DFT results

| Formula | Space group | Case | Method | Remark | Result | observed |
|---|---|---|---|---|---|---|
| Zr₄Fe₂Pt₂SbAs₃ | C2 | - | HSE06 | - | energy relative to the composition-weighted average of Zr₂FePtSb₂ and Zr₂FePtAs₂ in their I4̄2d forms 17.67 meV per atom | - |
| Ta₃NbMn₂In₂ | I4/mmm | - | MACE-MPA-0 (machine-learned potential) | - | cell volume per atom 17.0 A^3/atom | - |
| AuZn | P2₁3 | - | HSE06 | - | computed E_gap 0.00 eV | AuZn (CsCl type, Pm-3m): band gap = 0 eV (a metal, no gap) |
| PdIn₆ | P4/mmm | neutral indium-site vacancy (site 2 of 3), 28-atom supercell, Pd-rich conditions | r²SCAN-L | doubtful: it includes the strain energy of another functional's geometry | energy of formation 0.04 eV | - |
| BaIn | Cmcm | (001) surface, 5.5 Å film | PBEsol | - | surface energy per unit area 0.48 J m-2 | - |
| GeI2 | R-3m | - | HISS | - | electron band mass 0.30 m_0 | - |
| Ti₃ZnC₂ MAX phase | - | neutral titanium-site vacancy (6-fold site), 48-site supercell, all Δμ = 0 relative to the elemental phases | PET-OMat-S (machine-learned potential) | - | energy of formation 7.09 eV | - |
| HgO | C2/c | copper substituting for mercury, 1 out of 18 | rVV10 | doubtful: it relaxed to a cell whose proportions differ from the given one's by over 8% | computed width of the largest electronic gap close to EF 0.347 eV; computed electronic gap between occupied and empty levels 0.347 eV | undoped HgO (Pnma): band gap = 1.9 eV (powder) |
| B2 HfRu(110) | - | 13.6 Å thick film | r2SCAN | - | near-Fermi-level density of states (DOS, window half-width ≈ 0.2 eV) 0.496 states/eV per atom | - |
| Ir₃Co₄ | I4/mmm | - | r2SCAN | - | near-Fermi-level density of states (DOS, window half-width ≈ 0.2 eV) 1.083 states/eV per atom; spin polarization around the Fermi energy -48.06 %; maximum spin magnetic moment on a single atom 2.101 Bohr magnetons | - |
| Rb₂Cs₂Au₈As₃P | C222 | - | PBEsol | - | formation energy -0.30 eV atom⁻¹ | - |
| Ca₂AlSi | Amm2 | - | PBEsol | - | formation energy -0.43 eV atom⁻¹ | - |
| chalcopyrite ZnSnAs₂ | I4̄2d | indium substituting for zinc, 1 out of 8 | PBEsol+D3 | - | computed electronic gap between occupied and empty levels 0.000 eV | - |
| Cu₂Al(112̄0) | P3̄m1 | 8.2 Å thick film | r2SCAN | - | surface energy per unit area 1.46 J m-2 | - |
| Mg₄Sc₃Ag(110) | P4/mmm | 4.9 Å thick film | r²SCAN+SOC | - | near-Fermi-level density of states (DOS, window half-width ≈ 0.2 eV) 1.259 states/eV per atom | - |
| ZrGe(010) | Cmcm | 15.1 Å thick film | HSEsol+SOC | doubtful: it includes the strain energy of another functional's geometry | surface energy per unit area 1.71 J m-2 | - |
| beta-As2Te3 | R-3m | P substituting for As, 1 in 14 | HSE06+D3(BJ) | - | energy of substitution 0.46 eV | - |
| KNO₂ | P2₁/c | - | HSE06 | - | separation of the closest pair of atoms 1.243 Å | - |
| TaV₂Co₅(100) | I4/mmm | 9.0 Å thick film | PBEsol | - | vacuum work function 4.61 eV | - |
| In₃Al₃As₄Sb₂ | Cm | lead substituting for indium (next to 2 As and 2 Sb), 1 out of 9 | PET-OMat-S (machine-learned potential) | - | energy of substitution 0.85 eV | - |
| Mg₂LaZn₂Sn₂(112̄0) | R3̄m | 11.7 Å thick film | r²SCAN+SOC | doubtful | near-Fermi-level density of states (DOS, window half-width ≈ 0.2 eV) 0.387 states/eV per atom | - |
| Y₆AuSe₅(010) | C2/m | 12.1 Å thick film | HSE06 | - | vacuum work function 2.68 eV | - |
| Ba₆Pt₂PdAu | R3 | neutral palladium self-interstitial, 30-site supercell, all Δμ = 0 relative to the elemental phases | MACE-MPA-0 (machine-learned potential) | - | energy of formation -0.54 eV | - |
| Ta4Te7S | Pm | - | LDA | doubtful: the cells may differ in a second way, such as a distortion that only some of them made, so their differences needn't come from the stated change | near-Fermi-level density of states (DOS, window half-width ≈ 0.4 eV) 0.561 states/eV per atom | - |